First-principles data

When GeRuO4 [P21/m, no. 11] is calculated with DFT-r2SCAN, the volume is 10 Å³ per atom.
We ran DFT-r2SCAN on Ti3MoAl2 [P-3m1, no. 164] and found that its volume is 16 Å³ per atom.
When calcium ferrite-type MgAl2O4 [Pnma, no. 62] is calculated with DFT-r2SCAN, the volume is 9 Å³ per atom. Measurements on MgAl2O4 (Fd-3m) find a volume of 9.87 Å³/atom (diffraction).
We ran DFT-r2SCAN on KClO3 [P-6, no. 174] (non-spin-polarized) and found that its volume is 22 Å³ per atom. Measurements on KClO3 (P21/m) find a volume of 17.05 Å³/atom (diffraction).
When Mo3MnC2 [Pc] is calculated with DFT-r2SCAN, the volume is 12 Å³ per atom.
When RuSnSi2As5 [P-1, no. 2] is calculated with r2SCAN+rVV10, the volume is 21 Å³ per atom.
When AgMg2NiFe2O4(BO3)2 [Pbam, no. 55] is calculated with r2SCAN+U, the volume is 10 Å³ per atom.
We ran r2SCAN+rVV10 on Sn(OH)Br [P31] and found that its volume is 23 Å³ per atom.
We ran DFT-r2SCAN on GdNbSiN4 [Fddd, no. 70] and found that its volume is 13 Å³ per atom.
We ran DFT-r2SCAN on K2Na3B3 [Pmmm, no. 47] and found that its volume is 32 Å³ per atom.
When Ba3Sb2P4 [P21/c, no. 14] is calculated with DFT-r2SCAN, the volume is 31 Å³ per atom.
When Mn2CoBe [P42/mnm, no. 136] is calculated with DFT-r2SCAN, the volume is 11 Å³ per atom.
We ran r2SCAN+rVV10 on Fe5AsN4 [P1, no. 1] and found that its volume is 12 Å³ per atom.
When LuFe2CrO6 [R3, no. 146] is calculated with DFT-r2SCAN, the volume is 11 Å³ per atom.
We ran DFT-r2SCAN on PIO4 [I-4, no. 82] and found that its volume is 14 Å³ per atom.
When SnSi6 [C2/m] is calculated with DFT-r2SCAN, the volume is 22 Å³ per atom.
We ran r2SCAN+rVV10 on ScSb3S6 [Pbam, no. 55] and found that its volume is 23 Å³ per atom.
We ran DFT-r2SCAN on Li3NbO3 [C2/m, no. 12] and found that its volume is 10 Å³ per atom.
We ran DFT-r2SCAN on FeCr3Te6 [P-31c, no. 163] and found that its volume is 25 Å³ per atom.
When CuTiS2 [P3m1, no. 156] is calculated with DFT-r2SCAN, the volume is 17 Å³ per atom.
We ran r2SCAN+rVV10 on Nb4P3N [P-6m2, no. 187] and found that its volume is 15 Å³ per atom.
We ran DFT-r2SCAN on MnAu6Zn [P4/mmm, no. 123] and found that its volume is 17 Å³ per atom.
When YPd3Bi3 [P3m1, no. 156] is calculated with r2SCAN+rVV10, the volume is 23 Å³ per atom.
We ran r2SCAN+rVV10 on TaWTe5 [P21/m, no. 11] (non-spin-polarized) and found that its volume is 27 Å³ per atom.
We ran DFT-r2SCAN on Ga3AlO3 [C2/m, no. 12] and found that its volume is 13 Å³ per atom.
When Be3Al2C3 [P3m1, no. 156] is calculated with DFT-r2SCAN, the volume is 9 Å³ per atom.
When SrScZrN3 [C2/c, no. 15] is calculated with DFT-r2SCAN, the volume is 15 Å³ per atom.
We ran DFT-r2SCAN on Au4ZrO4 [P1] and found that its volume is 14 Å³ per atom.
We ran r2SCAN+U on MnAlB3O7 [C2/m, no. 12] and found that its volume is 8 Å³ per atom.
We ran DFT-r2SCAN on Al3NbO6 [P1, no. 1] and found that its volume is 10 Å³ per atom.
We ran DFT-r2SCAN on MgCu4Sn [F-43m, no. 216] and found that its volume is 14 Å³ per atom.
When CrF3 [R-3c] is calculated with r2SCAN+U, the volume is 13 Å³ per atom.